Formula & Symmetry & System & expt. & Theory & Volume [Å³ per atom] \\
\hline
titanium(II) selenide & #62 & +1.6% uniaxial strain along [100] & unstrained TiSe (Pnma): volume = 17.56 Å³/atom (diffraction) & SevenNet-0 (machine-learned potential) & 17.6 \\
HfTa$_{2}$Nb$_{2}$N$_{5}$ & #107 & I4mm order with 40% unlike pairs & - & PET-OMat-S (machine-learned potential) & 11.1 \\
fluorite-type Al$_{2}$Cu & - & - & Al2Cu (I4/mcm): volume = 14.96 Å³/atom (diffraction) & EAM (force field) & 17.0 \\
GaB$_{4}$N$_{5}$ & #160 & - & - & SevenNet-0 (machine-learned potential) & 6.9 \\